Simulation summary

- BaZnAsF (P4/nmm): r2SCAN meta-GGA average volume per atom 21.4 Å³ per atom
- wolframite-type MnMoO4 (P2/c): r2SCANh average volume per atom 11.3 Å³ per atom [experiment: MnMoO4 (C2/m): volume = 14.23 Å³/atom (diffraction)]
- Pt₂TlSb₃ (Pm): r2SCAN meta-GGA average volume per atom 24.2 Å³ per atom
- ZrSnSe₄ (Imm2): optB86b-vdW average volume per atom 26.1 Å³ per atom